Computed values

## orthorhombic Al8Rh2NiCoIr2 (space group No. 44)
r²SCAN results
atomic volume: 14 Å^3/atom

## LiCdInSe3 (space group Cm)
PBEsol results
atomic volume: 26 Å^3/atom

## rhombohedral Ge2O3 (space group No. 148)
r²SCAN+rVV10 results
atomic volume: 13 Å^3/atom

## Nb2MoSiGe (space group Pmc21)
vdW-DF2 results
atomic volume: 17 Å^3/atom

## tetragonal InAg2BaSe4 (space group No. 121)
r²SCAN results
atomic volume: 27 Å^3/atom

## monoclinic ordered Hf0.5Ti0.5Ni (space group No. 11)
MACE-MPA-0 (machine-learned potential) results
atomic volume: 15 Å^3/atom

## monoclinic InAu2IrSc4 (space group No. 12)
r²SCAN results
atomic volume: 19 Å^3/atom

## MoRu6 (space group C2/m)
PET-MAD-S 1.6 (machine-learned potential) results
atomic volume: 14 Å^3/atom

## rhombohedral Zn2HgBeS4 (space group No. 160)
PBEsol results
atomic volume: 19 Å^3/atom

## triclinic CdZnAs2O7 (space group No. 1)
r²SCAN results
atomic volume: 13 Å^3/atom

## tetragonal HgLi2Br4 (space group No. 82)
PBEsol0 results
atomic volume: 28 Å^3/atom

## trigonal Al2Mg2S3Te2 (space group No. 164)
PET-MAD-S 1.6+D3(BJ) (machine-learned potential) results
atomic volume: 24 Å^3/atom

## tetragonal Cr8B3C (space group No. 89)
r²SCAN results
atomic volume: 9 Å^3/atom

## tetragonal ordered Hg0.75Zn0.25Se (space group No. 121)
PET-OMat-S (machine-learned potential) results
atomic volume: 29 Å^3/atom

## rhombohedral ordered K2.5Li0.5Sb (space group No. 166)
PBEsol results
atomic volume: 37 Å^3/atom

## monoclinic AlCoLa (space group No. 14)
r²SCAN+rVV10 results
atomic volume: 21 Å^3/atom

## orthorhombic Al3Ni2TaTiSi (space group No. 25)
PBEsol results
atomic volume: 14 Å^3/atom

## tetragonal AlRu2Ta3 (space group No. 123)
r²SCAN results
atomic volume: 16 Å^3/atom

## hexagonal IrZr6Se2 (space group No. 189)
r²SCAN results
atomic volume: 20 Å^3/atom

## Ag3In (space group Pmmn)
PBEsol results
atomic volume: 18 Å^3/atom
lab value: Ag3In (Pm-3m): volume 17.79 Å³/atom (diffraction)

## BaSr3Cu4O6 (space group P1)
MACE-MPA-0+D3(BJ) (machine-learned potential) results
atomic volume: 19 Å^3/atom

## tetragonal Ga4RhLaSiGe (space group No. 99)
BEEF-vdW results
atomic volume: 19 Å^3/atom

## orthorhombic AgTl3H4 (space group No. 44)
WC results
atomic volume: 16 Å^3/atom

## triclinic Cu2BaSb2Se6 (space group No. 2)
HSE06 results
atomic volume: 33 Å^3/atom